DFT results

Within PET-OMAD-S+D3(BJ) (machine-learned potential), C6H6BrN (P21/m) (at 3 GPa) is found to have a cell volume per atom of 8.9 Å³ per atom. Experiment gives C6H6BrN (P21/m) at ambient pressure a volume of 11.43 Å³/atom (120 K, diffraction).

MoCrIr6 (P4/mmm) was studied in MACE-MPA-0 (machine-learned potential), where its cell volume per atom equals 14.4 Å³ per atom.

ordered Y2Ga0.5In0.5N3 (C2/m) was studied in PET-OMat-S (machine-learned potential), where its cell volume per atom equals 13.8 Å³ per atom.

La2Fe2O3S2 (I4/mmm) was studied in DFT (r2SCAN), where its cell volume per atom equals 16.2 Å³ per atom.

Within PET-OMat-S (machine-learned potential), Cs2MnF6 (cesium hexafluoromanganate(IV)) (P-3m1) (+2% biaxial strain parallel to (0001)) is found to have a cell volume per atom of 19.9 Å³ per atom.

Within rev-vdW-DF2, NbSn4S8Se2 (P3m1) is found to have a cell volume per atom of 22.8 Å³ per atom.

NiCo4Ge2 (R-3m) (+1.5% biaxial strain parallel to (0001)) was studied in DFT (PBEsol), where its cell volume per atom equals 12.0 Å³ per atom.

Within PET-OMat-S (machine-learned potential), GeSi13 (Cm) (under 1.5 GPa pressure) is found to have a cell volume per atom of 20.3 Å³ per atom.

Within r2SCAN+D4, Al3S4 (C2/m) is found to have a cell volume per atom of 17.3 Å³ per atom.

Within DFT (r2SCAN), Ag2SrSnSe4 (I-42m) is found to have a cell volume per atom of 27.1 Å³ per atom.

Nb6MnMg (Pm-3) (uniaxially strained by -0.8% along [111]) was studied in DFT (PBEsol), where its cell volume per atom equals 16.7 Å³ per atom.

Within rigid-ion Morse (force field), BaCu2O2 (I41/amd) (remark: doubtful: it relaxed to a cell whose proportions differ from the given one's by over 8%) is found to have a cell volume per atom of 16.0 Å³ per atom. Measurements on it find a volume of 16.48 Å³/atom (diffraction).

Ba4NiAgO8 (Cmmm) was studied in DFT (PBEsol), where its cell volume per atom equals 14.9 Å³ per atom.

K2GeI6 (I4/m) was studied in SevenNet-l3i5 (machine-learned potential), where its cell volume per atom equals 41.5 Å³ per atom.

Within MACE-MPA-0 (machine-learned potential), Ti8AgAuGa6 (I4/mmm) is found to have a cell volume per atom of 16.1 Å³ per atom.

ScPt2Ga7 (I4/mmm) (+2.4% biaxial strain parallel to (110)) was studied in SevenNet-0 (machine-learned potential), where its cell volume per atom equals 18.0 Å³ per atom.

CuCo2Sn2 (Pmma) (-0.8% biaxial strain parallel to (100)) was studied in PET-OMat-S (machine-learned potential), where its cell volume per atom equals 15.4 Å³ per atom.

ordered MgSnP0.5As1.5 (Amm2) was studied in DFT (PBEsol), where its cell volume per atom equals 26.9 Å³ per atom.

Within vdW-DF3-opt1, Sc2IrCu (Fm-3m) is found to have a cell volume per atom of 16.4 Å³ per atom.

Within SG4, ordered CdSn0.5Ge0.5P2 (P1) is found to have a cell volume per atom of 23.6 Å³ per atom.

HfCr2N (Immm) was studied in PET-OMat-S (machine-learned potential), where its cell volume per atom equals 13.2 Å³ per atom.

TiCr2S6 (C2/m) (uniaxially strained by +1.5% along [010]) was studied in r2SCAN+rVV10, where its cell volume per atom equals 18.0 Å³ per atom.

C3F6 (P-1) (under 2 GPa pressure) was studied in r2SCAN+D4, where its cell volume per atom equals 10.9 Å³ per atom.

NiAs-type ZrTe (P63/mmc) was studied in DFT (PBEsol), where its cell volume per atom equals 23.0 Å³ per atom. In the lab, ZrTe (P63/mmc) shows a volume of 22.49 Å³/atom (diffraction).

Mg3Pd4Ga2 (P-3m1) (-1.2% biaxial strain in the (0001) plane) was studied in r2SCAN+SOC, where its cell volume per atom equals 15.2 Å³ per atom.

Within SevenNet-0 (machine-learned potential), TaAu2 (Cmmm) is found to have a cell volume per atom of 17.9 Å³ per atom.

TiNb4 (C2/m) (uniaxially strained by -1.6% along [100]) was studied in DFT (r2SCAN), where its cell volume per atom equals 17.7 Å³ per atom.

Nb6MoOs (Pmmm) was studied in DFT (PBEsol), where its cell volume per atom equals 16.6 Å³ per atom.

FePdSe4 (P21/c) was studied in DFT (r2SCAN), where its cell volume per atom equals 17.9 Å³ per atom.

Within SevenNet-0 (machine-learned potential), BaSrMnZn2As2O2 (I4mm) is found to have a cell volume per atom of 19.3 Å³ per atom.

Li2Ba2SbBi (P-6m2) was studied in DFT (PBEsol), where its cell volume per atom equals 31.4 Å³ per atom.

Within MACE-MPA-0 (machine-learned potential), ordered GaTe0.5Se0.5 (Ima2) (+1.5% biaxial strain parallel to (001)) is found to have a cell volume per atom of 27.7 Å³ per atom.